At the PBE+D3(BJ) level, WMoS2Se2 (P-6m2) shows a ΔHf of -0.80 eV/atom.

According to PBE, W2GeSiO8 (Cmm2) has a volume of 10.2 Å³/atom.

At the PBEsol level, Co2Fe3Mn (Cmmm) shows a total magnetic moment per atom of 2.15 μB/atom.

According to PET-OMat-S+D3(BJ) (machine-learned potential), MgPb2Se6Zn3 (P31m) has a lowest Γ-point phonon frequency excluding acoustic modes (imaginary reported as negative) of 16.78 cm-1.

According to LDA, AgAlSSe (I2_12_12_1) (remark: without LO-TO splitting) has a highest-frequency Γ mode without LO–TO splitting of 428 cm-1.

Measurements on ScN (Fm-3m) find a density of 4.21 g/cm³ (cubic, theoretical density) and a = 4.505 Å (NaCl type). At the PBE level, rock-salt ScN (Fm-3m) shows a mass density of 4.246 g/cm^3, a mean nearest-neighbour (NN) spacing of 2.259 Å, an a-axis length of 4.518 Å and an average nearest-neighbor distance at the 6-coordinate Sc site of 2.259 Å.

According to revPBE+SOC, MoN2Ti (P6_3/mmc) (external pressure of 4 GPa) has a volume of 9.9 Å³/atom.

Experimentally, Si (Fd-3m) has a volume of 20.02 Å³/atom (diffraction). At the LDA level, beta-tin Si (I4_1/amd) shows a volume of 14.9 Å³/atom.

When unstrained CClLaN2 (P21/m) is measured, the volume is 15.92 Å³/atom (diffraction). At the PET-OMAD-S (machine-learned potential) level, CClLaN2 (P2_1/m) (+1.5% (001) biaxial strain) shows a volume of 16.2 Å³/atom.

At the PW91 level, F4PbSr (P4/mmm) shows a calculated band gap Eg of 4.28 eV.

At the MACE-MPA-0 (machine-learned potential) level, K2O8ScTa2 (P4/mmm) shows a volume of 15.7 Å³/atom.

Experiment gives unstrained OZn (zinc blende, F-43m) a band gap of 3.27 eV. According to LDA (VWN), zinc-blende OZn (-3% (110) biaxial strain) has a calculated band gap Eg of 0.64 eV.